Calculated properties

Experiment gives UO2Cl2 (Pnma) a density of 5.43 g/cm³. At the r²SCAN+rVV10 level, UO<sub>2</sub>Cl<sub>2</sub> [Pnma] shows a density of 5.46 g/cm³, an energy above competing phases of -82 meV/atom and a cohesive energy of 5.51 eV/atom. According to DFT-r2SCAN, GaSrBO<sub>4</sub> [I-4] has a density of 4.50 g/cm³, an energy above competing phases of 146 meV/atom and a cohesive energy of 5.72 eV/atom. According to G0W0@r²SCAN, NaBF<sub>4</sub> [P6<sub>2</sub>22] has a least direct gap by G0W0 from r2SCAN of 13.73 eV and an excess of the least direct gap over the band gap by G0W0 from r2SCAN of 0.00 eV. According to DFT-r2SCAN, Fe<sub>2</sub>GeN<sub>3</sub> [Cc] has a calculated band gap of 0.33 eV. At the r²SCAN+U level, MoRb2F6 [P-3m1] shows an energy of formation of -3.00 eV per atom. According to DFT-r2SCAN, Ir<sub>5</sub>Co<sub>2</sub>Fe [C2/m] has a volume of 13.3 Å³ per atom. At the DFT-HSE06 level, CrCuF<sub>6</sub> [P-1] shows a net moment of 0.38 μB per atom. As measured, FeF3 (R-3c) has a volume of 12.98 Å³/atom (diffraction). According to PBE+U, rhombohedral FeF<sub>3</sub> has a volume of 14.2 Å³ per atom.